Simulation summary

PBEsol run on hexagonal close-packed osmium, P = 1.5 GPa finished: a-axis lattice constant = 2.725 Å, c-axis length = 4.306 Å, theoretical density = 22.82 g cm⁻³, mean distance to the closest neighbouring atom = 2.666 Å, minimum first-shell distance around Os = 2.666 Å, largest Os–ligand distance in the first coordination shell = 2.725 Å; vs experimental value: Os (hcp, P63/mmc) at ambient pressure: a = 2.735, c = 4.319 Å (293 K); Os (hexagonal, P63/mmc) at ambient pressure: density = 22.5 g/cm³
PET-OMAD-S (machine-learned potential) run on D022-TiGa3 finished: V/N = 15.2 Å³/atom; vs experimental value: volume = 15.67 Å³/atom (diffraction)
PBEsol run on ScGaN2 in R-3m, (0001) biaxial strain, ε = +1% finished: polycrystalline shear modulus in the Voigt-Reuss-Hill approximation = 96.27 GPa, Hill-averaged Young's modulus = 249.7 GPa, second-order elastic constant C11 = 402.9 GPa, second-order elastic constant C12 = 123.8 GPa, second-order elastic constant C13 = 96.03 GPa
PW91 run on α-titanium finished: V/N = 17.3 Å³/atom; vs experimental value: volume = 17.66 Å³/atom (diffraction)
LDA+SOC run on TiZr2N3 in P-3m1, fixed HfZr2N3 cell finished: density of states N(E) averaged over approximately EF ± 0.2 eV = 0.376 states/eV per atom
PBE run on LiBC (lithium borocarbide) in P63/mmc, -0.5% uniaxial deformation along [1-100] finished: V/N = 7.6 Å³/atom
GW (G0W0 from PBE) run on InAl2Sb3 in P3m1 finished: calculated band gap Eg = 1.20 eV
vdW-DF-cx run on ZrPtSi in F-43m finished: heat of formation = -1.03 eV/atom